Calculated properties

Q: What does PBEsol give for Al2NP (space group Pmc21) (at 4 GPa) (remark: without LO-TO splitting)?
A: The highest-frequency Γ mode without LO–TO splitting is 693 cm⁻¹.

Task: estimate the HSE06 result for BaCs2Sn2Te4 (space group C2/m, No. 12) (remark: without LO-TO splitting).
Answer: highest-frequency Γ mode without LO–TO splitting 162 cm⁻¹

Q: What does PET-OMat-S (machine-learned potential) give for CGeSi (space group P3m1, No. 156) (at 3 GPa) (remark: without LO-TO splitting)?
A: The highest-frequency Γ mode without LO–TO splitting is 726 cm⁻¹.

Q: What does r²SCAN give for CdMg3Se4 (space group R-3m, No. 166) (remark: without LO-TO splitting)?
A: The highest-frequency Γ mode without LO–TO splitting is 322 cm⁻¹.

Task: estimate the MACE-MPA-0 (machine-learned potential) result for AlInS2 (space group C2/c, No. 15) (remark: without LO-TO splitting).
Answer: highest-frequency Γ mode without LO–TO splitting 457 cm⁻¹

Task: estimate the PET-OMat-S (machine-learned potential) result for As2Ba (space group P21/m, No. 11) (remark: without LO-TO splitting).
Answer: highest-frequency Γ mode without LO–TO splitting 214 cm⁻¹

Task: estimate the PBEsol result for AgMg4Pd (space group P4/mmm, No. 123) (remark: without LO-TO splitting).
Answer: highest-frequency Γ mode without LO–TO splitting 291 cm⁻¹

Q: What does r²SCAN give for beta-Ga2O3 (+3% biaxial strain in (010), no Poisson relaxation) (remark: without LO-TO splitting)?
A: The highest-frequency Γ mode without LO–TO splitting is 699 cm⁻¹.
In the lab, unstrained Ga2O3 (monoclinic beta, C2/m) shows a highest zone-centre phonon of 766.9 cm⁻¹ (single crystal, 293 K, polarized micro-Raman).

Q: What does PBEsol give for InSn (space group C2/m, No. 12) (remark: without LO-TO splitting)?
A: The highest-frequency Γ mode without LO–TO splitting is 116 cm⁻¹.

Q: What does r²SCAN give for tetragonal zircon BiO4V (biaxial ε∥ = +1.5%, (001) plane) (remark: without LO-TO splitting)?
A: The highest-frequency Γ mode without LO–TO splitting is 865 cm⁻¹.
Experiment gives unstrained BiO4V (I41/amd) a highest zone-centre phonon of 858 cm⁻¹ (Raman).

Task: estimate the PBEsol result for Ga3SbTe2 (space group P-3m1, No. 164) (remark: without LO-TO splitting).
Answer: highest-frequency Γ mode without LO–TO splitting 151 cm⁻¹

Task: estimate the HSEsol result for GeSe5Sr4 (space group I4, No. 79) (remark: without LO-TO splitting).
Answer: highest-frequency Γ mode without LO–TO splitting 191 cm⁻¹

Task: estimate the r²SCAN result for MgSe (space group R3m) (remark: without LO-TO splitting).
Answer: highest-frequency Γ mode without LO–TO splitting 314 cm⁻¹

Task: estimate the PBEsol result for CaMgO2 (space group R-3m, No. 166) (-2.4% biaxial strain in (0001), no Poisson relaxation) (remark: without LO-TO splitting).
Answer: highest-frequency Γ mode without LO–TO splitting 541 cm⁻¹

Q: What does PBEsol give for AlCNbZr (space group P63mc, No. 186) (remark: without LO-TO splitting)?
A: The highest-frequency Γ mode without LO–TO splitting is 618 cm⁻¹.

Q: What does r²SCAN give for AuPt2Zn (space group I-4m2) (-3% biaxial strain in the (001) plane) (remark: without LO-TO splitting)?
A: The highest-frequency Γ mode without LO–TO splitting is 176 cm⁻¹.